{"compound": "F6 Fe1 Ta1", "space_group": "Fm-3m, cubic", "system": "uniaxial strain ∥ [001]: -1%", "method": "r²SCAN+rVV10", "net magnetization [Bohr magnetons per atom]": 0.38}
{"compound": "AlB2-type YB2", "space_group": "P6/mmm", "measured": "volume 12.12 Å³/atom (diffraction)", "method": "MS-PBEl", "volume [A^3/atom]": 12.2}
{"compound": "Na1 Rh1 S1 Se1", "space_group": "R3m, rhombohedral", "method": "DFT-PBEsol", "remark": "doubtful", "static dielectric constant": 17.0}
{"compound": "Ba1 Cu1 Ga1 Ge2", "space_group": "I-4m2, tetragonal", "system": "cell parameters taken from BaAgGaGe2", "method": "DFT-HSE06", "theoretical E_gap [eV]": 0.00}